MnGa2Se4 (space group I-42m)
functional: DFT-r2SCAN
volume: 24.9 Å³ per atom
experiment: MnGa2Se4 (I-4): volume 24.76 Å³/atom (diffraction)

InMnVH₆ (space group No. 149)
functional: DFT-PBEsol
lowest optical phonon at the zone centre (negative if imaginary): -165.0 cm⁻¹

Ti6NbMo2Ni3 (space group Cmmm)
functional: DFT-r2SCAN
volume: 14.8 Å³ per atom

SrMgPdSi2 (space group F222)
functional: WC
density of states within about 0.4 eV of the Fermi level: 0.353 states/eV per atom

Na2Cd2F4BrCl (space group I4mm)
functional: DFT-PBEsol
elastic constant C33: 45.41 GPa
elastic constant C44: 3.89 GPa
Poisson's ratio (Hill average): 0.374
longitudinal speed of sound in a polycrystal: 3.355 km/s
transverse speed of sound in a polycrystal: 1.505 km/s
elastic Debye temperature: 187.0 K

GaB2P3 (space group Imm2)
functional: AM05
theoretical band gap: 0.36 eV

AgCu₂SiS₄ (space group No. 121)
functional: DFT-PBEsol
remark: without LO-TO splitting
top optical phonon: 496 cm⁻¹

MgBe₅S₂Te₄ (space group No. 156), -3% uniaxial strain along [0001]
functional: TPSSh
theoretical band gap: 1.50 eV